| crystal | space group | case | method | remark | result | measured |
|---|---|---|---|---|---|---|
| MnCo2Pb | Fm-3m | - | PBEsol+DMFT | - | largest lasting moment of a d shell in the paramagnet 3.667 μB; largest instantaneous moment of a d shell 3.795 μB | - |
| AlMg2NaS4 | I-42m, no. 121 | - | HSE06 hybrid DFT | - | computed widest gap near the Fermi level 4.460 eV; computed gap between filled and empty levels 4.460 eV | - |
| InB3N4 | P3m1, no. 156 | - | r2SCAN meta-GGA | doubtful: the gap is so narrow that the bands may be crossed or inverted | computed smallest direct gap 0.139 eV | - |
| PdHfAs | P-62m, no. 189 | - | r2SCAN-L | - | density of states within about 0.2 eV of the Fermi level 0.621 states/eV per atom | - |
| In2IrO6 | P4_2/mnm, no. 136 | - | MACE-MPA-0 (machine-learned potential) | - | lowest optical phonon at the zone centre (negative if imaginary) 64.08 cm⁻¹ | - |
| Pt7ZrGe2 | Fmmm, no. 69 | - | vdW-DF2 | - | density of states within about 0.4 eV of the Fermi level 0.282 states/eV per atom | - |
| AuRhZr | I4mm, no. 107 | (100) surface, 8.5 Å slab | HISS | - | work function 3.8 eV | - |
| ZrHf4S9Se | P3m1, no. 156 | neutral vacancy on the hafnium sublattice (VHf) (site 2 of 4), 60-atom simulation cell, with respect to the elemental phases | rMS-RPBEl | doubtful: it includes the strain energy of another functional's geometry | formation energy 5.9 eV | - |
| LaBaTe2 | P4/mmm, no. 123 | - | r2SCAN meta-GGA | - | lattice constant a 4.769 Å; lattice constant c 6.738 Å | - |
| AlGa5N3As3 | P31m, no. 157 | (10-10) surface, 10.7 Å slab | r2SCAN meta-GGA | - | ionization energy 4.6 eV | - |
| Ga2ZnS2TeSe | P1, no. 1 | - | r2SCAN meta-GGA | - | bulk modulus 46 GPa | - |
| LaYRuPd | F-43m | (110) surface, 9.9 Å film | r2SCAN meta-GGA | - | surface energy 1.0 J/m² | - |
| GaInCa3 | Cmcm, no. 63 | - | MACE-MPA-0 (machine-learned potential) | - | shear modulus (Hill average) 19.27 GPa; Young's modulus (Hill average) 46.41 GPa; Poisson's ratio (Hill average) 0.204; longitudinal speed of sound in a polycrystal 3.917 km/s; transverse speed of sound in a polycrystal 2.389 km/s; elastic Debye temperature 252.9 K | - |
| MgLa2Al | P4/mmm | - | r2SCAN meta-GGA | - | density of states within about 0.4 eV of the Fermi level 0.760 states/eV per atom | - |
| Ga2Ni8Sb | C2/m, no. 12 | (001) surface, 10.9 Å slab | HSE06 hybrid DFT | - | computed band gap 0.0 eV | - |
| ZnCoY2 | Fm-3m, no. 225 | neutral zinc-on-yttrium antisite (ZnY), 32-atom simulation cell | EV93 | - | density of states within about 0.4 eV of the Fermi level 0.697 states/eV per atom; spin polarisation near the Fermi level -3.28 %; net spin moment of the cell 3.733 μB; largest spin moment on one atom 1.262 μB | - |
| CuMgCa | P31m, no. 157 | platinum on the copper site (PtCu) (next to 3 Ca and 6 Mg), 1 out of 18 | r2SCAN meta-GGA | - | lattice constant a 7.464 Å; lattice constant c 4.224 Å; mean distance from the doped site to its 9 nearest neighbours 2.849 Å; change in volume per atom -0.122 % | - |
| Ni6SnTeSe | I4mm | (100) surface, 7.4 Å film | r2SCAN meta-GGA | - | surface energy 1.2 J/m² | - |
| YZr4O9 | P1 | S substituting for O (site 4 of 9), 5.56% S | AM05 | doubtful: the average over energy may be far from the value at the Fermi level itself, and can even change the other way | density of states within about 0.4 eV of the Fermi level 0.239 states/eV per atom | - |
| Ni5Cu | P4/mmm | - | DFT (PBEsol) | - | formation energy 0.0 eV per atom | - |
| silver indium selenide | Pna2_1, no. 33 | (010) surface, 4.3 Å slab | HSE06 hybrid DFT | - | computed smallest direct gap 2.530 eV | bulk AgInSe2 (I-42d): band gap 1.2 eV (powder, optical band gap) |
| Bi5SbS3Te6 | Cm, no. 8 | ultrathin sheet, layer count 2 | r2SCAN+D3(BJ) | - | cleavage energy 0.3 J/m² | - |
| Zn5Pd | Cmmm, no. 65 | - | r2SCAN+SOC | doubtful: it includes the strain energy of another functional's geometry | formation energy -0.2 eV per atom | - |
| PdTi5 | Cmmm, no. 65 | tantalum on the titanium site (TaTi) (site 2 of 3), 1 out of 20 | r2SCAN meta-GGA | - | lattice constant a 4.433 Å; lattice constant b 13.83 Å; lattice constant c 3.229 Å; mean distance from the doped site to its 14 nearest neighbours 2.962 Å; change in volume per atom 0.235 % | - |
| Ge5Si4C | R3m | (11-20) surface, 5.7 Å film | HSE06 hybrid DFT | - | work function 4.6 eV | - |
| zirconium tritelluride | P2_1/m, no. 11 | sulfur on the tellurium site (STe) (site 1 of 3), 1 out of 24 | r2SCAN+D3(BJ) | - | density of states within about 0.4 eV of the Fermi level 0.239 states/eV per atom | - |
| Sc3SiTe2 | C2/m, no. 12 | (010) surface, 6.0 Å slab | DFT (PBEsol) | - | surface energy 1.5 J/m² | - |
| Co3WTi4 | P4/mmm, no. 123 | - | DFT (PBEsol) | - | lowest optical phonon at the zone centre (negative if imaginary) 68.63 cm⁻¹ | - |
| Sr2Pt3Sn | R-3m | K substituting for Sr, 1 in 8 | HSE06 hybrid DFT | - | substitution energy 1.4 eV | - |
| Cr3Si-type AlMo3 | - | arsenic on the molybdenum site (AsMo), 1 out of 24 | HISS | - | density of states within about 0.4 eV of the Fermi level 0.352 states/eV per atom | - |
| NiCo8Fe | Pm, no. 6 | silver on the iron site (AgFe), 1 out of 4 | r2SCAN meta-GGA | - | substitution energy 1.3 eV | - |
| Ga3Fe2 | P-3m1, no. 164 | (0001) surface, 14.6 Å slab | MACE-MPA-0 (machine-learned potential) | - | surface energy 1.3 J/m² | - |